{"compound": "Mn6RuPd", "space_group": "P-6m2", "system": "biaxially strained by +0.75% in the (0001) plane", "method": "LDA", "theoretical bandgap [eV]": 0.0}
{"compound": "HfTi3Si2Ge2", "space_group": "Pmmm", "method": "BLYP", "theoretical bandgap [eV]": 0.0}
{"compound": "Sr2HfSnO6", "space_group": "Fm-3m", "method": "PBEsol", "theoretical bandgap [eV]": 3.9}
{"compound": "Sn2Ge2Se3Te", "space_group": "Pm", "method": "HSE06@PBE", "theoretical bandgap [eV]": 0.6}
{"compound": "magnesium metagermanate", "space_group": "R32", "system": "biaxially strained by -2.4% in the (0001) plane", "lab value": "unstrained MgGeO3 (Pbca): optical gap 5.68 eV (polycrystal, 295 K, diffuse reflectance)", "method": "PBEsol", "theoretical bandgap [eV]": 3.3}
{"compound": "ordered GaP0.5As0.5", "space_group": "P3m1", "lab value": "GaP0.5As0.5 (alloy, F-43m): band gap 2.0 eV (300 K)", "method": "rSCAN", "theoretical bandgap [eV]": 1.3}
{"compound": "KLiTa2O6", "space_group": "R3", "system": "under an applied pressure of 6 GPa", "method": "HSE06@PBE", "theoretical bandgap [eV]": 4.8}
{"compound": "NiCo2Te4", "space_group": "Fd-3m", "method": "WC", "theoretical bandgap [eV]": 0.0}
{"compound": "ZrSiC2", "space_group": "P3m1", "system": "P3m1 order with 12% unlike pairs", "method": "HSE06", "theoretical bandgap [eV]": 1.2}
{"compound": "wurtzite magnesium telluride", "space_group": "P6_3mc", "system": "biaxially strained by -1% in the (0001) plane", "lab value": "unstrained MgTe (β, wurtzite, P63mc): band gap 3.49 eV (direct)", "method": "PBEsol", "theoretical bandgap [eV]": 2.5}
{"compound": "t-tellurium", "system": "(0001) in-plane biaxial strain of +1%, no out-of-plane cell relaxation", "lab value": "unstrained Te (P3121): band gap 0.33 eV", "method": "GW (G₀W₀@PBEsol)", "theoretical bandgap [eV]": 0.5}
{"compound": "Sc2MnS4Cl2", "space_group": "I4/mmm", "method": "PBE", "theoretical bandgap [eV]": 0.0}